Computed values

| Crystal | Symmetry | Theory | Finite-temperature volume V at 300 K (r²SCAN+U, vibrations included) [Å³ per atom] | measured |
|---|---|---|---|---|
| wurtzite MnO | #186 | r2SCAN+U, at 300 K with vibrations | 13.36 | volume 13.26 Å³/atom (diffraction) |
| rhombohedral MgNiO$_2$ | #166 | r2SCAN+U, at 300 K with vibrations | 9.35 | - |
| rhombohedral Al$_3$CrO$_6$ | #146 | r2SCAN+U, at 300 K with vibrations | 8.92 | - |
| tetragonal Cl$_4$MnSr | #88 | r2SCAN+U, at 300 K with vibrations | 26.86 | - |